rhombohedral CdZnSeS (R3m, #160) by SevenNet-l3i5+D3(BJ) (machine-learned potential) => energy of formation -0.6 eV/atom
cobalt(II) chloride, two-dimensional (2D) nanosheet, parallel-stacked bilayer, Cl on top of Cl by LDA+U => net moment 1.0 μB/atom
Si6GeCSn4 (Pm), 1 + 1 superlattice by LAK => theoretical band gap 0.0 eV
GeSSe (P3m1) by r2SCAN+D3(BJ) => volume 21 Å³/atom
paraelectric LiNbO3 (R-3c) by PBE => volume 11 Å³/atom; vs experimental value: volume = 10.29 Å³/atom (diffraction)
tetragonal perovskite PTO by MACE-MPA-0 (machine-learned potential) => energy of formation -2.5 eV/atom; vs experimental value: formation enthalpy = -1198.7 kJ/mol (macedonite, 298.15 K)
WMoSe2S2 (P-6m2), 2 + 2 superlattice by PBE+D3(BJ) => elastic constant C13 12.17 GPa, elastic constant C33 68.06 GPa, elastic constant C44 23.05 GPa, Poisson's ratio (Hill average) 0.196
cubic CsRbSnCl6 (F-43m, #216), m/n superlattice, m = 1, n = 1 by HSE03 => theoretical band gap 3.6 eV